compound & space group & system & theory & remark & volume [Å³ per atom] & experimental value \\
\hline
Pt4SiGe3 & Pm & - & r²SCAN & - & 16.1 & - \\
Ni4CaO7 & C2/c & - & PBE+U & - & 13.2 & - \\
VTa2NbO8 & Cmmm & -1% biaxial strain in the (010) plane & CHGNet 0.3.0 (machine-learned potential) & - & 11.9 & - \\
MoSiC2 & P3m1 & (0001) plane strained biaxially by +1.5% & PBE & - & 11.9 & - \\
Co3Ta & R-3m & - & PBE & - & 12.0 & volume = 12.21 Å³/atom (diffraction) \\
BiSbSeTe2 & R3m & at 1.5 GPa & PBE+D3 & - & 30.9 & - \\
Pd3CoB2 & Fmm2 & - & MACE-MPA-0 (machine-learned potential) & - & 11.3 & - \\
V3Au2S6Te & P-62m & - & vdW-DF-cx & - & 17.2 & - \\
Au4BeS6 & R-3m & - & PET-MAD-S 1.6 (machine-learned potential) & - & 23.6 & - \\
zinc-blende gallium bismuthide & - & uniaxial [001] strain of -1.6% & PBEsol & - & 31.6 & - \\
ScAgSSe & Cc & - & PBEsol & - & 24.8 & - \\
HgCdSSe & R3m & (0001) plane strained biaxially by -3% & Stillinger-Weber (force field) & - & 25.4 & - \\
NiFe2 & I4/mmm & (001) plane strained biaxially by -1.6% & MACE-MPA-0 (machine-learned potential) & - & 11.4 & - \\
BST50 & Cm & (001) plane strained biaxially by +3% & PBE & - & 13.3 & - \\
Sn3SrO4 & Cm & - & rev-vdW-DF2 & - & 17.8 & - \\
Co21Mn2B6 & Fm-3m & - & PBE & - & 9.7 & - \\
ordered W0.25Mo0.75S2 & Imm2 & (010) plane strained biaxially by -1.2% & GFN1-xTB (tight binding) & doubtful: it relaxed to a cell whose proportions differ from the given one's by over 8% & 17.2 & - \\
AlSc2Cu3O6 & C2/m & - & LDA & - & 11.3 & - \\
SnZn2GeO6 & C2/m & uniaxial [001] strain of -1% & rigid-ion Morse (force field) & - & 11.4 & - \\
HfZrPb2O6 & Fm-3m & - & MACE-MPA-0 (machine-learned potential) & - & 14.6 & - \\
FeBa3N3 & P6_3/m & (0001) plane strained biaxially by -3% & PBEsol & - & 21.0 & - \\
CuGaW2O8 & P2 & - & SevenNet-0 (machine-learned potential) & - & 11.3 & - \\
Ag3Co & Cmmm & - & PBEsol & - & 15.3 & - \\
In3P2Sb & I-4m2 & at p = 4.5 GPa & PBE+D3(BJ) & - & 26.5 & - \\
molybdenum phosphide & P-6m2 & - & PBE & - & 14.6 & volume = 14.35 Å³/atom (diffraction) \\
SnGeSi2O8 & Pm & (100) plane strained biaxially by -0.75% & PBEsol & - & 9.2 & - \\
ZrHfS2Se2 & Pm & uniaxial [010] strain of +2.4% & r2SCAN+rVV10 & - & 24.3 & - \\
VTaGe2 & R-3m & - & PET-OMat-S (machine-learned potential) & not the ground state & 17.0 & - \\
ordered HgS0.5Se0.5 & R3m & - & PBE+D3 & - & 27.8 & - \\
LiMo3S6 & P-3m1 & - & GFN1-xTB (tight binding) & - & 16.2 & - \\
LiScO2 & P41212 & - & optB88-vdW & - & 13.2 & - \\
Zn4Cd3MgO8 & Pm & uniaxial [001] strain of +2.25% & MACE-MPA-0 (machine-learned potential) & - & 14.1 & - \\